compound  symmetry  experiment  functional  volume per atom [A^3/atom]
SrHg  R-3m  SrHg (Pm-3m): volume 30.93 Å³/atom (diffraction)  PBEsol+D3(BJ)  28.5
rock-salt LuS  Fm-3m  volume 19.12 Å³/atom (diffraction)  PET-OMAD-S (machine-learned potential)  18.8
NaLaSn2O6  I-42m, No. 121  -  GGA-PBEsol  12.9
Ti2WSi3Ge3  C2, No. 5  -  PET-OMAD-S (machine-learned potential)  14.4
BeZn3S3Se  P3m1, No. 156  -  PET-OMat-S (machine-learned potential)  19.6
ScNbO4 (scandium niobate)  I41/a, No. 88  -  vdW-DF  11.6
MgCdS2  P3m1, No. 156  -  r2SCAN meta-GGA  24.0
HfTe5 (hafnium pentatelluride)  Cmcm, No. 63  volume 32.95 Å³/atom (diffraction)  r2SCAN+D3(BJ)  33.4
SnSiO4  C2, No. 5  -  MACE-MPA-0 (machine-learned potential)  18.6
tetragonal BaNi2As2  -  -  GGA-PBEsol  19.5
Ta3Nb4VC8  Cm, No. 8  -  MACE-MPA-0 (machine-learned potential)  11.5
MoSeTe  Cm, No. 8  -  rev-vdW-DF2  23.0